DFT results

Task: estimate the hybrid DFT (HSE06) result for CuH10C10P2O2I (C2).
Answer: computed least direct gap 3.45 eV, computed band gap with spin-orbit coupling 2.95 eV and computed least direct gap with spin-orbit coupling 3.39 eV

Experimentally, Bi2TeSe2 (alloy, R-3m) has a band gap of 0.25 eV (ARPES at 10-80 K).
Task: estimate the GW (G0W0 from r2SCAN) result for tetradymite-type Bi2TeSe2.
Answer: computed least direct gap 1.16 eV, quasiparticle weight at valence top 0.75, quasiparticle weight at conduction bottom 0.78, computed band gap with spin-orbit coupling 0.23 eV and computed least direct gap with spin-orbit coupling 0.23 eV

Task: estimate the DFT (r2SCAN) result for GaCr5Se8 (C2/m, #12).
Answer: computed least direct gap 0.55 eV

Task: estimate the hybrid DFT (HSE06) result for double perovskite Cs2NaBiF6.
Answer: computed least direct gap 6.68 eV, computed band gap with spin-orbit coupling 5.21 eV and computed least direct gap with spin-orbit coupling 5.58 eV

Task: estimate the hybrid DFT (HSE06) result for BaCa2V2O8 (R-3, #148).
Answer: computed least direct gap 5.44 eV and computed band gap with spin-orbit coupling 5.39 eV

Task: estimate the hybrid DFT (HSE06) result for RhNpRuO6 (P-31c).
Answer: computed least direct gap 1.53 eV

Task: estimate the hybrid DFT (HSE06) result for Au2AsP2 (C2/m, #12).
Answer: computed least direct gap 0.51 eV and computed band gap with spin-orbit coupling 0.00 eV

Task: estimate the hybrid DFT (HSE06) result for CsSbPoO6 (Imma).
Answer: computed least direct gap 1.32 eV, computed band gap with spin-orbit coupling 1.20 eV and computed least direct gap with spin-orbit coupling 1.36 eV

Task: estimate the DFT (r2SCAN) result for BaWN3 (P1, #1).
Answer: computed least direct gap 1.88 eV and computed band gap with spin-orbit coupling 1.37 eV

Task: estimate the hybrid DFT (HSE06) result for BaAl4Se7 (Pc, #7).
Answer: computed least direct gap 3.33 eV and computed band gap with spin-orbit coupling 3.32 eV

Task: estimate the hybrid DFT (HSE06) result for Rb2KVF6 (P-1, #2).
Answer: computed least direct gap 3.72 eV

Q: What does hybrid DFT (HSE06) give for K2PbO3 (Cmc21, #36)?
A: The computed least direct gap is 2.75 eV, the computed band gap with spin-orbit coupling is 2.74 eV and the computed least direct gap with spin-orbit coupling is 2.76 eV.